YZrAg4 (space group Cmmm, orthorhombic); optB88-vdW; theoretical Eg 0.00 eV
Cu2InGaSe4 (space group I-42m); LDA; theoretical Eg 0.00 eV
ordered Hf0.5Zr0.5O2 (space group P2/c, monoclinic); PBEsol; theoretical Eg 4.10 eV
Cd2PtAg (space group Pmmm); HSE06; theoretical Eg 0.00 eV
Rb2BiSbO4 (space group C2, monoclinic); RS-DDH+SOC; theoretical Eg 3.81 eV
zinc-blende ZnS (space group F-43m), -2% biaxial strain in the (110) plane; HSE06; theoretical Eg 3.40 eV [measured: unstrained ZnS (β, F-43m): band gap 3.6 eV (0 K)]
MnPd8 (space group I4/mmm, tetragonal); r2SCAN; theoretical Eg 0.00 eV
Fr3YF6 (space group I4/m); BEEF-vdW; theoretical Eg 5.57 eV
CuAl2-type Ta2Ni (space group I4/mcm, tetragonal), biaxially strained by -2% in the (100) plane; HSE06; theoretical Eg 0.00 eV [measured: unstrained Ta2Ni (C16, I4/mcm): band gap 0 eV (a metal, no gap)]
Rb2KTcO4 (space group I-4, tetragonal); optB88-vdW; theoretical Eg 0.80 eV
Sc2BiO2 (space group I4/mmm, tetragonal); LDA; theoretical Eg 0.00 eV
GaAl2PSb2 (space group P3m1, trigonal), biaxially strained by +1.2% in the (0001) plane; r²SCAN+D3(BJ); theoretical Eg 0.00 eV
Ir4Co (space group R-3m, rhombohedral); HISS; theoretical Eg 0.00 eV
ScRh2PtB (space group P4/mmm, tetragonal), in the ScRh2NiB lattice; r2SCAN; theoretical Eg 0.00 eV
K2SeS (space group P63mc), +4.5% biaxial strain in the (0001) plane; HSE06; theoretical Eg 2.26 eV
CuPS3 (space group P42/mnm), at 2 GPa; r²SCAN+D4; theoretical Eg 1.31 eV [measured: CuPS3 (P42/mnm) at ambient pressure: band gap 2.2 eV (298 K, UV-vis diffuse reflectance)]
CaZrGeO5 (space group C2/c, monoclinic); DD-RSH-CAM; theoretical Eg 7.45 eV
La3Y3Zn3AlTl2 (space group Imm2, orthorhombic); HISS+SOC; theoretical Eg 0.00 eV
Ta6PtSn (space group Pm-3, cubic); HSE06; theoretical Eg 0.00 eV
Zr2TaRu6Sn3 (space group Cmmm, orthorhombic); PBEsol; theoretical Eg 0.00 eV
Y2AgSi (space group Fm-3m, cubic), in the La2AgSi lattice; LDA+SOC; theoretical Eg 0.00 eV
In2AlGa3N6 (space group P1, triclinic); SOGGA11; theoretical Eg 1.31 eV
SrRu2O6 (space group P-31m, trigonal), -4.5% equibiaxial strain in (0001), other strain components zero; LDA (VWN); theoretical Eg 0.00 eV [measured: unstrained SrRu2O6 (P-31m): band gap 0.4 eV (single crystal, 10 K, Ru L3 RIXS)]
Na2AgRhCl6 (space group R3, rhombohedral); DD-r²SCANH; theoretical Eg 4.96 eV
ordered Sr0.75Ca0.25O (space group Pm-3m, cubic); RS-DDH; theoretical Eg 5.64 eV
Ba4P2O (space group Cmce); AK13; theoretical Eg 2.38 eV
TaVNbRu (space group P4mm, tetragonal), in the TaVMoRu lattice; HSE06; theoretical Eg 0.00 eV
BaBiO2Br (space group I4mm, tetragonal); B3PW91; theoretical Eg 3.23 eV
CoWF6 (space group R-3, rhombohedral); HSE06 (remark: doubtful); theoretical Eg 1.80 eV
Hf4InPC2 (space group P-6m2, hexagonal); HSE06; theoretical Eg 0.00 eV
Li12SbAs3 (space group Pm-3m); HSE06; theoretical Eg 1.56 eV
Mn7Al2 (space group P-3m1, trigonal); PBEsol+DMFT; theoretical Eg 0.00 eV